First-principles data

crystal & space group & system & method & driving force to decompose in water at pH 7 and 1.23 V [eV per atom] & share of its atoms other than O and H that dissolve or leave as gas at pH 7 and 1.23 V [%] & volume of the solids with oxygen that it turns into at pH 7 and 1.23 V, over its own \\
\hline
kolbeckite (ScPO4·2H2O) & - & pH: 7 & a Pourbaix diagram (r²SCAN+rVV10, with tabulated energies of ions and oxides) & 0.00 & 0.00 & 0.0 \\
CuMg2InSe4 & I-42m & pH: 7 & a Pourbaix diagram (r²SCAN+rVV10, with tabulated energies of ions and oxides) & 3.08 & 75 & 0.4 \\